With DFT-PBE, we obtain for ZnAlPS (R3m, no. 160) a volume of 20.5 Å³ per atom. With DFT-r2SCAN, we obtain for V3MoP4 (P-6m2, no. 187) a resistivity at 300 K of 22.4 μΩ cm. With an optimally tuned hybrid (PBE-based, with a spin-orbit correction), we obtain for RbLiWO4 (I-4, no. 82) a calculated excess of the least direct gap over the band gap, by the optimally tuned hybrid of 0.00 eV. Calculations on K2LuInSe4 (R-3m) with DFT-r2SCAN yield a volume of 27.6 Å³ per atom. With DFT-HSE06, we obtain for LiBaInAs2 (Cmc21, no. 36) a volume of 26.6 Å³ per atom. With r2SCAN+rVV10, we obtain for PdSeS (P212121, no. 19) a calculated least direct gap of 0.87 eV. Experiment gives PdSeS (alloy, Pbca) a band gap of 0.65 eV. With DFT-r2SCAN, we obtain for LaCo2B2C (I4/mmm, no. 139) (spin-unpolarized) a volume of 11.5 Å³ per atom. With DFT-r2SCAN, we obtain for D03 Fe3Si a largest atomic moment of 2.65 μB, a magnetisation of 1.72 T, a size of the spin polarisation at Fermi level of 40 % and a lead of parallel spins over the best other order of 80 meV per magnetic atom. When it is measured, the ordered moment is 2.2 μB (DO3, for Fe, Fe [B] site, 8 Fe neighbours) and the saturation magnetisation is 1.24 T. With DFT-HSE06, we obtain for fergusonite YNbO4 (C2/c, no. 15) a calculated band gap of 5.24 eV. When it is measured, the band gap is 4.1 eV (powder, absorption edge and luminescence excitation). Calculations on Li2TcCl6 (P-31m, no. 162) with time-dependent LDA yield a main peak of electron energy loss by TDDFT of 22.7 eV. With r2SCAN+rVV10, averaged at 300 K, we obtain for Rb2PdS2 (Immm, no. 71) a mean hole mass of 1.50 mₑ. With r2SCAN+rVV10, we obtain for Ta2ReTe2 (I4/mmm, no. 139) a formation energy of -0.10 eV per atom. With DFT-HSE06, we obtain for Sr2CeTa2N6 (I4/mmm, no. 139) a calculated band gap of 1.59 eV. With DD-r2SCANH, we obtain for phase III KNO3 a calculated band gap of 8.57 eV. With DFT-r2SCAN, we obtain for PbSnI4 (P2/m, no. 10) a mean electron effective mass of 0.37 electron masses. With DFT-PBEsol, we obtain for Ca2Pd3Sb (R-3m, no. 166) a net magnetic moment of 0.00 μB per atom.